HfTa2C in Cmmm, +2% uniaxial strain along [100]
functional: r²SCAN
average volume per atom: 16 Å3/atom

tetragonal TaNb2Mo3 in I4/mmm, tetragonal, ordered I4/mmm structure with 67% unlike-atom pairs
functional: PET-OMat-S (machine-learned potential)
average volume per atom: 17 Å3/atom

monoclinic ordered Hf1.5Zr2.5C2SO in Pm, monoclinic
functional: GGA-PBEsol
average volume per atom: 14 Å3/atom

tetragonal MnAl3 in P42/mnm, tetragonal, +1.6% (001) biaxial strain
functional: PET-OMat-S (machine-learned potential)
average volume per atom: 16 Å3/atom

Ba2Zn2Pb in C2/c
functional: HSE
average volume per atom: 32 Å3/atom

rhombohedral Ti4Ir2Co in R-3m, rhombohedral
functional: PET-OMat-S (machine-learned potential)
average volume per atom: 16 Å3/atom

monoclinic Hf2SnO in Cc, monoclinic
functional: HSE
average volume per atom: 18 Å3/atom

monoclinic AlNi2Cu5 in C2/m, monoclinic, under 15 GPa
functional: EAM (force field)
average volume per atom: 11 Å3/atom

cubic cesium lead chloride, -1% (001) biaxial strain
functional: MACE-MPA-0 (machine-learned potential)
average volume per atom: 37 Å3/atom
lab value: unstrained CsPbCl3 (Pm-3m): volume = 35.22 Å³/atom (diffraction)

monoclinic Ti2Ta2Nb2C3 in C2/m, monoclinic, -1.5% [100] uniaxial strain
functional: r²SCAN
average volume per atom: 14 Å3/atom

monoclinic carbon dioxide in P21/c, monoclinic
functional: CHGNet 0.3.0+D3(BJ) (machine-learned potential)
average volume per atom: 9 Å3/atom
lab value: CO2 (Pa-3): volume = 14.82 Å³/atom (150 K, diffraction)

orthorhombic manganese tetraboride in Immm, orthorhombic, parallel spin alignment
functional: DFT-LDA
average volume per atom: 7 Å3/atom
lab value: MnB4 (C2/m): volume = 7.33 Å³/atom (diffraction)

monoclinic C28H18N2O2 in P21/c, monoclinic, under 6 GPa
functional: r2SCAN+D3(BJ)
average volume per atom: 8 Å3/atom
lab value: C28H18N2O2 (P21/c) at ambient pressure: volume = 9.75 Å³/atom (296 K, diffraction)

rhombohedral Co3PtCu in R3m, rhombohedral, under 10 GPa
functional: EAM (force field)
average volume per atom: 11 Å3/atom

orthorhombic InGa4AlAs6 in Pmm2, orthorhombic
functional: PET-MAD-S 1.6 (machine-learned potential)
average volume per atom: 24 Å3/atom

rhombohedral CoPtF6 in R-3, rhombohedral
functional: PBEsol+U
average volume per atom: 12 Å3/atom
lab value: volume = 12.46 Å³/atom (diffraction)

triclinic bismuth diselenide in P-1, triclinic
functional: PET-OMat-S+D3(BJ) (machine-learned potential)
average volume per atom: 28 Å3/atom

Mg2C3 in Pnnm, -1% biaxial strain in the (001) plane
functional: r²SCAN
average volume per atom: 12 Å3/atom

hexagonal lead hafnate in P63/mmc, hexagonal
functional: r²SCAN
average volume per atom: 15 Å3/atom
lab value: PbHfO3 (Pbam): volume = 14.10 Å³/atom (100 K, diffraction)

trigonal Ti3Pt2NiSi3 in P3m1, trigonal, -2% [11-20] uniaxial strain
functional: r²SCAN
average volume per atom: 16 Å3/atom

tetragonal Mn5B3 in I4/mcm, tetragonal
functional: MACE-MPA-0 (machine-learned potential)
average volume per atom: 9 Å3/atom

Hf3Sc2In3 in Immm
functional: r²SCAN
average volume per atom: 22 Å3/atom

monoclinic Ca3Ag4In2 in C2/m, monoclinic, -2.4% [100] uniaxial strain
functional: r²SCAN
average volume per atom: 24 Å3/atom

hexagonal Fe2Pt7 in P-62m, hexagonal
functional: r²SCAN
average volume per atom: 15 Å3/atom